DFT results

## TiGeSiO6 (P2)
r²SCAN results
average volume per atom: 16.6 Å³/atom

## 4H-Cu (P63/mmc)
GFN1-xTB (tight binding) results
average volume per atom: 14.0 Å³/atom
measured: Cu (Fm-3m): volume = 11.81 Å³/atom (diffraction)

## ordered In0.5Ga0.5P (P3m1)
GFN1-xTB (tight binding) results
average volume per atom: 24.1 Å³/atom

## ordered Ta0.4Nb0.6N (C2/m)
r²SCAN results
average volume per atom: 10.8 Å³/atom

## Ba2ZrSnO6 (P4/mmm), -1.5% biaxial strain in the (100) plane
PET-OMAD-S (machine-learned potential) results
average volume per atom: 14.0 Å³/atom

## ordered NiGe0.125Si0.875 (Cm), -0.5% (001) biaxial strain
MACE-MPA-0 (machine-learned potential) results
average volume per atom: 12.2 Å³/atom

## Ti3TaSi4 (Pmmm)
PET-MAD-S 1.6 (machine-learned potential) results
average volume per atom: 14.8 Å³/atom

## LiBiO2 (R-3m)
revPBE+D3(BJ) results
average volume per atom: 13.1 Å³/atom
measured: LiBiO2 (Ibam): volume = 14.51 Å³/atom (diffraction)

## beta-MoSi2 (P6222)
PBE results
average volume per atom: 13.5 Å³/atom
measured: MoSi2 (I4/mmm): volume = 13.42 Å³/atom (diffraction)

## Nb3WO8 (P2/m), +2% (001) biaxial strain
r²SCAN results
average volume per atom: 11.8 Å³/atom

## Sr2N (R-3m)
r2SCAN+D3(BJ) results
average volume per atom: 29.2 Å³/atom

## Au4Cu2Pd3Sb3 (P3m1)
PBE results
average volume per atom: 21.1 Å³/atom

## Pt3PdSi4 (Pm)
SevenNet-0 (machine-learned potential) results
average volume per atom: 15.3 Å³/atom

## IrCu (Pm-3m)
PET-OMAD-S (machine-learned potential) results
average volume per atom: 12.7 Å³/atom

## W8SiCN6 (Fmm2), -3% [100] uniaxial strain
PBEsol results
average volume per atom: 10.6 Å³/atom

## ordered Ta0.4Nb0.6C (Immm)
PET-OMAD-S (machine-learned potential) results
average volume per atom: 11.0 Å³/atom